Simulation summary

Calculations on TiMoSiGe [P3m1] (1 + 1 superlattice) with DFT (PBE) yield an average volume per atom of 16 A^3/atom.
With DFT (PBEsol), we obtain for Mg2CdAsP [P-4m2] (4 + 4 superlattice) an average volume per atom of 20 A^3/atom.
Calculations on Au3IPRb [P3m1] with DFT (PBE) yield an average volume per atom of 35 A^3/atom.
Calculations on anti-Ruddlesden–Popper Ca4As2O [I4/mmm] with DFT (PBEsol) yield an average volume per atom of 22 A^3/atom.
With DFT (PBE), we obtain for ordered AlSb0.5As0.5 [Pmm2] (3 + 3 superlattice) an average volume per atom of 27 A^3/atom.
Calculations on Cu2ZnSnSe2S2 [P-4] (2 + 2 superlattice) with DFT (PBEsol) yield an average volume per atom of 21 A^3/atom.
With SevenNet-l3i5 (machine-learned potential), we obtain for LaNaO6SnTi [P4/mmm] (2 + 2 superlattice) an average volume per atom of 13 A^3/atom.
Experimentally, AgAl (R-3m) has a volume of 17.18 Å³/atom (diffraction). With DFT (PBEsol), we obtain for AgAl [P4/nmm] an average volume per atom of 16 A^3/atom.
As measured, NiMn (P4/mmm) has a volume of 11.89 Å³/atom (diffraction). With SevenNet-l3i5 (machine-learned potential), we obtain for NiMn [P-6m2] an average volume per atom of 11 A^3/atom.
With MACE-MPA-0 (machine-learned potential), we obtain for CNNbTa [Pmm2] (2 + 2 superlattice) an average volume per atom of 11 A^3/atom.
Experiment gives Pd (Fm-3m) a volume of 14.71 Å³/atom (diffraction). Calculations on dhcp Pd with MACE-MPA-0 (machine-learned potential) yield an average volume per atom of 16 A^3/atom.
With DFT (PBEsol), we obtain for HfSn3Se4S4 [R3m] (1 + 1 superlattice) an average volume per atom of 25 A^3/atom.
Calculations on ordered Al0.5Ga0.5P0.5As0.25Sb0.25 [Cm] (2 + 2 superlattice) with DFT (PBEsol) yield an average volume per atom of 23 A^3/atom.
Calculations on ordered K0.5Na0.5HO [Pm] with DFT (PBEsol) yield an average volume per atom of 13 A^3/atom.
Calculations on ordered LiTa0.5Nb0.5O3 [R3] with DFT (PBEsol) yield an average volume per atom of 11 A^3/atom.
When NTi (Fm-3m) is measured, the volume is 9.49 Å³/atom (diffraction). Calculations on osbornite (NTi) with LAK yield an average volume per atom of 10 A^3/atom.
Calculations on AlBiGaSb [P3m1] (3 + 3 superlattice) with DFT (PBEsol) yield an average volume per atom of 30 A^3/atom.
In experiments on MgO (Fm-3m), the volume is 9.34 Å³/atom (300 K, diffraction). Calculations on wurtzite MgO with DFT (PBE) yield an average volume per atom of 12 A^3/atom.
With DFT (PBE), we obtain for ZnCdTi2C2Se2 [Pmm2] (1 + 1 superlattice) an average volume per atom of 19 A^3/atom.
Calculations on ordered W0.5Mo0.5PSb0.5As0.5 [Pm] (2 + 2 superlattice) with rSCAN yield an average volume per atom of 17 A^3/atom.
With DFT (PBEsol), we obtain for ordered HgSi0.5Ge0.5N2 [P3m1] (2 + 2 superlattice) an average volume per atom of 13 A^3/atom.
With PET-OMAD-S (machine-learned potential), we obtain for AgAu [P4/mmm] (3 + 3 superlattice) an average volume per atom of 17 A^3/atom.
As measured, Si (Fd-3m) has a volume of 20.02 Å³/atom (300 K, diffraction). With PET-OMat-S (machine-learned potential), we obtain for diamond cubic Si [Fd-3m] an average volume per atom of 20 A^3/atom.
Calculations on ordered Sn0.75Si0.125Ge0.125 [P-4m2] (1 + 1 superlattice) with GFN1-xTB (tight binding) yield an average volume per atom of 31 A^3/atom.